We ran GGA-PBE on PdCuTi4 in P4/mmm and found that its V/N is 18 Å^3/atom.
We ran GGA-PBE on cadmium metastannate (CdSnO$_3$) in R3c and found that its electron effective mass m* is 0.15 m_e.
We ran revTPSS on delafossite PdCoO2 in R-3m (remark: doubtful) and found that its electronic density of states near the Fermi level (within about 0.2 eV) is 0.130 states/eV per atom.
When indium monotelluride (InTe) in R3m is calculated with PBE+D3(BJ), the V/N is 35 Å^3/atom. Measurements on InTe (Fm-3m) find a volume of 29.22 Å³/atom (diffraction).